Calculated properties

Task: estimate the r2SCAN result for Sr2AuSn (P21/m).
Answer: reflectance (λ = 450 nm) 43 %, reflectance (λ = 550 nm) 48 %, reflectance (λ = 633 nm) 54 % and reflectance (λ = 650 nm) 55 %

Q: What does r2SCAN+U give for rhombohedral Cr3MgO24S6 (R3)?
A: The average volume per atom is 12.5 Å³ per atom.

Q: What does r2SCAN give for Nb5Ga2As (I4/mcm)?
A: The density of states at the Fermi level is 0.25 per eV per atom.

Q: What does r2SCAN give for LaMg2Pd2 (I4/mmm)?
A: The Mg NQCC (absolute value) is 0.697 MHz, the max. NQR freq. (Mg) is 0.209 MHz, the principal EFG component V_zz at the Pd site is -7.86 ×10²¹ V/m², the asymmetry parameter η of the Pd EFG tensor is 0.00, the Pd NQCC (absolute value) is 125 MHz and the max. NQR freq. (Pd) is 37.6 MHz.

Task: estimate the r2SCAN result for cubic Ir5PdS8 (F-43m).
Answer: formation enthalpy -0.40 eV/atom

Q: What does r2SCAN+rVV10 give for orthorhombic Cs3KSe4 (Immm)?
A: The distance to the convex hull is 76 meV atom⁻¹, the cohesive energy of the solid is 2.84 eV/atom and the mass per unit volume is 3.76 g/cm3.

Task: estimate the r2SCAN result for tetragonal Pt6SnZn (P4/mmm).
Answer: unscreened Drude plasma energy 4.25 eV, lowest plasmon excitation energy 22.81 eV, solar-weighted absorptance of an optically thick sample 39 %, VLT (10 nm film) 11 %, width of the hyperbolic region 0.00 eV and average interband ε₂ between 800 and 2500 nm 29

Task: estimate the r2SCAN+U result for orthorhombic GaMnO5Y (Pbam).
Answer: net spin moment 0.38 μB per atom

Q: What does r2SCAN give for orthorhombic AuRh2Zn3 (Cmmm)?
A: The formation enthalpy is -0.44 eV/atom.

Q: What does r2SCAN give for rhombohedral Co2CuHf4Ir (R-3m)?
A: The C11 is 270 GPa, the C12 is 116 GPa, the C13 is 107 GPa, the C33 is 275 GPa, the C44 is 68.3 GPa and the C14 is -8.4 GPa.

Q: What does r2SCAN give for hexagonal B2Fe3Ta (P6/mmm)?
A: The density of states at the Fermi level with spin-orbit coupling is 0.46 per eV per atom and the E_coh (SOC) is 5.79 eV/atom.

Q: What does r2SCAN give for Ca8Pt2Au3 (Cmmm)?
A: The (ρλ)_max (worst transport axis) is 32.8 ×10⁻¹⁶ Ω m².

Task: estimate the r2SCAN shifted to the HSE06 gap result for Nd2CuO4 (Cmce).
Answer: index of refraction along a at a wavelength of 589 nm 2.30, refractive index for 589 nm light polarised parallel to the b-axis 2.07 and refractive index for 589 nm light polarised parallel to the c-axis 2.37

Task: estimate the r2SCAN+U result for rhombohedral CuLa2NiO6 (R-3).
Answer: site-resolved magnetic moment (Cu) 0.80 μB, site-resolved magnetic moment (Ni) -0.75 μB and site-resolved magnetic moment (O) 0.16 μB

Task: estimate the r2SCAN result for Rh5Ir (Cmmm).
Answer: shear modulus G 174 GPa, modulus of elasticity in tension 437 GPa, ν 0.26, mass per unit volume 14.2 g/cm3, bulk modulus (K) 298 GPa and Ranganathan–Ostoja-Starzewski anisotropy index 0.25

Q: What does r2SCAN+rVV10 give for C10H10Ag3N3O12S2 (Pc)?
A: The C44 is 13.5 GPa, the C55 is 8.8 GPa, the C66 is 7.4 GPa, the C15 is 2.4 GPa, the C25 is 2.1 GPa and the C35 is 10.9 GPa.

Q: What does r2SCAN give for orthorhombic Ca2PtRhSn4 (Amm2)?
A: The average volume per atom is 22.6 Å³ per atom.

Q: What does r2SCAN+rVV10 give for orthorhombic AuCeRbSe3 (Cmcm)?
A: The occupied Au 5d band center relative to the valence band maximum is -3.64 eV, the Se 4p orbital occupancy per atom is 4.6 and the occupied Se 4p band center relative to the valence band maximum is -2.16 eV.

Task: estimate the r2SCAN shifted to the HSE06 gap result for orthorhombic GaIn3O6 (Cmc21).
Answer: long-wavelength refractive index 2.02, optical dielectric constant 4.06, real part of the complex refractive index at 589 nm 2.08, birefringence in the long-wavelength limit 0.034, birefringence at 589 nm 0.033 and direct absorption onset at α = 1 μm⁻¹ 3.07 eV

Task: estimate the r2SCAN result for tetragonal AlGaMgO4 (P4122).
Answer: rate of change of the band gap with pressure 43.1 meV/GPa, computed volume deformation potential of the band gap a_V -8.86 eV, computed dE_g^dir/d ln V -8.86 eV and bulk modulus (K) 206 GPa

Q: What does r2SCAN+rVV10 give for monoclinic C3H2AgN3O2 (P21/c)?
A: The average atomic basin volume of silver from Bader analysis is 17.6 Å³, the average atomic basin volume of carbon from Bader analysis is 7.0 Å³, the average atomic basin volume of oxygen from Bader analysis is 12.6 Å³, the average atomic basin volume of nitrogen from Bader analysis is 16.7 Å³ and the average atomic basin volume of hydrogen from Bader analysis is 2.9 Å³.

Task: estimate the r2SCAN+rVV10 result for the 121Sb Mössbauer parameters of monoclinic Bi3La6Sb2Se (C2/m).
Answer: isomer shift (IS) at the Sb site relative to InSb 1.09 mm/s, Sb quadrupole coupling constant -0.50 mm/s, principal EFG component V_zz at the Sb site 1.15 ×10²¹ V/m² and asymmetry parameter η of the Sb EFG tensor 0.73

Task: estimate the r2SCAN result for monoclinic F8OPa2 (C2/m).
Answer: electron effective mass along the b axis 6.8 m_0, effective electron mass at 17° to the c direction 13 m_0 and electron effective mass at 17° from the normal to the bc plane 38 m_0

Q: What does r2SCAN give for orthorhombic Ag2CoY3 (Cmmm)?
A: The density of states at the Fermi level is 0.61 per eV per atom.

Q: What does r2SCAN give for trigonal BGe6Ta10 (P-31m) (remark: metallic, and in good metals electrons carry most of the heat)?
A: The B/G is 1.82, the speed of longitudinal sound waves is 5.19 km s⁻¹, the transverse speed of sound is 2.92 km s⁻¹, the mean sound velocity v_m is 3.25 km s⁻¹, the Debye temperature is 386 K and the κ_min is 0.98 W/(m K).

Task: estimate the r2SCAN shifted to the HSE06 gap result for hexagonal Ba4H14Mg3 (P-62m).
Answer: long-wavelength refractive index 1.91, optical dielectric constant 3.66, real part of the complex refractive index at 589 nm 1.98, birefringence in the long-wavelength limit 0.027, birefringence at 589 nm 0.033 and ν_d 19

Q: What does r2SCAN+U give for tetragonal F7KNi2Tl2 (I4/mmm)?
A: The average volume per atom is 15.0 Å³ per atom.

Q: What does r2SCAN+rVV10 give for tetragonal Cs3Te22 (I4/m)?
A: The average atomic basin volume of cesium from Bader analysis is 38.2 Å³ and the average atomic basin volume of tellurium from Bader analysis is 37.3 Å³.

Experiment gives C10H3Cl6NO (P21) a volume of 15.84 Å³/atom (193 K, diffraction).
Q: What does r2SCAN+rVV10 give for monoclinic C10H3Cl6NO (P21)?
A: The average volume per atom is 15.4 Å³ per atom.

Task: estimate the r2SCAN+U result for monoclinic Ce2K5NaO24S6 (C2/m).
Answer: principal EFG component V_zz at the Na site 0.59 ×10²¹ V/m², asymmetry parameter η of the Na EFG tensor 0.23, Na NQCC (absolute value) 1.50 MHz and max. NQR freq. (Na) 0.754 MHz

Q: What does r2SCAN shifted to the HSE06 gap + spin-orbit coupling give for trigonal Bi2Br2SeTe (P3m1)?
A: The long-wavelength refractive index is 3.32, the optical dielectric constant is 11.0, the real part of the complex refractive index at 589 nm is 3.66, the birefringence in the long-wavelength limit is 0.489, the birefringence at 589 nm is 0.364 and the direct absorption onset at α = 1 μm⁻¹ is 0.70 eV.

Task: estimate the r2SCAN result for CuAmSe2 (P3m1).
Answer: absorption cross section per unit volume of a small sphere in water from 400 to 700 nm 8.8 μm²/μm³ and absorption cross section per unit volume of a small sphere in water from 700 to 1350 nm 12 μm²/μm³